Computed values

Task: estimate the SevenNet-0 (machine-learned potential) result for MgFeGa<sub>4</sub>O<sub>8</sub> [F-43m] (9 GPa).
Answer: volume 10 Å³/atom

Task: estimate the MACE-MPA-0+D3(BJ) (machine-learned potential) result for GaAlSeS [P3m1].
Answer: bulk modulus 33 GPa

Task: estimate the DFT (PBE) result for InBN<sub>2</sub> [P-4m2] (+1.5% [110] uniaxial strain).
Answer: lowest optical phonon at the zone centre (negative if imaginary) 239.0 cm⁻¹

Task: estimate the PET-MAD-S 1.6+D3(BJ) (machine-learned potential) result for Sn<sub>2</sub>SiGeO<sub>8</sub> [Pmmm] (-0.5% [100] uniaxial strain).
Answer: volume 10 Å³/atom

Task: estimate the PET-OMat-S (machine-learned potential) result for Cs<sub>2</sub>TlBiBr<sub>6</sub> [Fm-3m].
Answer: volume 44 Å³/atom

Q: What does DFT (PBEsol) give for NaLiNb<sub>2</sub>O<sub>6</sub> [R3] (biaxially strained by +1% in the (0001) plane)?
A: The mean electron effective mass is 1.17 m_e.

Experimentally, LiPb (R-3m) has a volume of 22.21 Å³/atom (diffraction).
Task: estimate the MACE-MPA-0 (machine-learned potential) result for LiPb [Fd-3m].
Answer: volume 26 Å³/atom

Task: estimate the optB88-vdW result for ZrSnCl<sub>6</sub> [P-31m].
Answer: hole mass (harmonic mean over directions) 0.741 m_e

Task: estimate the HSE03 result for VTaO<sub>4</sub> [Cmc2<sub>1</sub>].
Answer: net magnetic moment 0.0 μB/atom

Q: What does DFT (PBEsol) give for Co<sub>7</sub>Ir<sub>3</sub> [P3m1]?
A: The net magnetic moment is 1.3 μB/atom.

Q: What does vdW-DF-cx give for 3R-AgGaO<sub>2</sub>?
A: The lowest optical phonon at the zone centre (negative if imaginary) is 72.07 cm⁻¹.

Q: What does DFT (PBEsol) give for InGaAl₂N₄ [Cm, #8] (-2.4% [010] uniaxial strain)?
A: The volume is 12 Å³/atom.

Q: What does SevenNet-0 (machine-learned potential) give for a nanosheet of CdCl<sub>2</sub> (biaxial in-plane strain ε = -0.8%) (remark: without LO-TO splitting)?
A: The highest zone-center phonon frequency is 198 cm-1.

Task: estimate the PBE+U result for Sr<sub>3</sub>RhFeO<sub>6</sub> [R-3c].
Answer: lattice constant a 9.686 Å and lattice constant c 11.10 Å

Q: What does DFT (PBE) give for Cd6S3SeTe2 [P3m1] (+4.5% biaxial strain in the (0001) plane)?
A: The computed smallest direct gap is 0.206 eV.

Task: estimate the DFT (PBE) result for LiCu<sub>3</sub> [I4/mmm] (biaxially strained by -1.5% in the (110) plane, cell otherwise fixed).
Answer: mean distance to the nearest neighbour 2.542 Å, shortest distance from Cu to its first shell of neighbours 2.542 Å and longest distance from Cu to its first shell of neighbours 2.580 Å

Task: estimate the LAK result for InAlN2 [P3m1] (-0.5% biaxial strain in the (0001) plane).
Answer: mean electron effective mass 0.19 m_e

Q: What does DFT (PBE) give for InGa<sub>2</sub>AlAs<sub>4</sub> [Cm] (+1.5% [001] uniaxial strain)?
A: The mean electron effective mass is 0.04 m_e.

Q: What does rVV10 give for Al<sub>2</sub>Ta<sub>3</sub>C<sub>5</sub> [C2/m]?
A: The density of states within about 0.2 eV of the Fermi level is 0.181 states/eV per atom.

Q: What does PBEsol+D3 give for Cs<sub>2</sub>Sr<sub>2</sub>Cl<sub>3</sub>Br<sub>3</sub> [P-4m2] (remark: doubtful: it includes the strain energy of another functional's geometry)?
A: The formation energy is -2.6 eV/atom.

Task: estimate the DFT (PBE) result for Ca<sub>2</sub>V<sub>2</sub>O<sub>5</sub> [Pbam] (-1.2% [100] uniaxial strain) (remark: not the ground state).
Answer: net magnetic moment 0.4 μB/atom

Q: What does DFT (LDA) give for Bi<sub>3</sub>N<sub>5</sub> [Imm2]?
A: The volume is 15 Å³/atom.

Task: estimate the DFT (PBEsol) result for B2 SiRu.
Answer: shear modulus (Hill average) 121.0 GPa, Young's modulus (Hill average) 316.9 GPa, elastic constant C11 536.3 GPa, elastic constant C12 147.5 GPa, elastic constant C44 87.25 GPa and Poisson's ratio (Hill average) 0.309

Task: estimate the DFT (PBE) result for Ti2W2RuCu3 [I4mm].
Answer: density 10.80 g/cm³, mean distance to the nearest neighbour 2.591 Å, lattice constant a 4.448 Å, lattice constant c 11.74 Å and mean distance from the Ru site to its 14 nearest neighbours 2.829 Å

Task: estimate the PET-OMat-S (machine-learned potential) result for Cu<sub>2</sub>GaInSe<sub>4</sub> [I-4].
Answer: formation energy -0.5 eV/atom

Measurements on unstrained InGaO3 (β-Ga2O3 type, C2/m) find a band gap of 3.3 eV (approximate).
Q: What does HSE06@PBE give for InGaO<sub>3</sub> [R3c] (biaxially strained by +1% in the (10-10) plane)?
A: The computed band gap is 3.2 eV.

When FeNi3 (Pm-3m) is measured, the ordered moment is 2.97 μB (for Fe, neutron diffraction).
Q: What does DFT (LDA) give for FeNi<sub>3</sub> [Pmmm]?
A: The density of states within about 0.2 eV of the Fermi level is 1.094 states/eV per atom, the mean Fermi velocity is 2.593 10⁵ m/s, the spin polarisation near the Fermi level is -52.77 % and the largest spin moment on one atom is 2.468 μB.

Task: estimate the PW91 result for BaSrTi2O6 [P4/mmm].
Answer: volume 13 Å³/atom

Q: What does BLYP give for wurtzite MgTe?
A: The elastic Debye temperature is 202.6 K.

Q: What does HSE06@PBE give for alpha-GaAsO<sub>4</sub> [P3<sub>1</sub>21] (biaxially strained by +1% in the (0001) plane)?
A: The computed smallest direct gap is 4.969 eV.

Task: estimate the HSE06@PBE result for Na<sub>3</sub>TaSe<sub>4</sub> [I-43m].
Answer: computed band gap 2.6 eV

Task: estimate the PET-MAD-S 1.6+D3(BJ) (machine-learned potential) result for GaAl<sub>5</sub>Sb<sub>3</sub>As<sub>3</sub> [Pm] (+1% [001] uniaxial strain).
Answer: volume 26 Å³/atom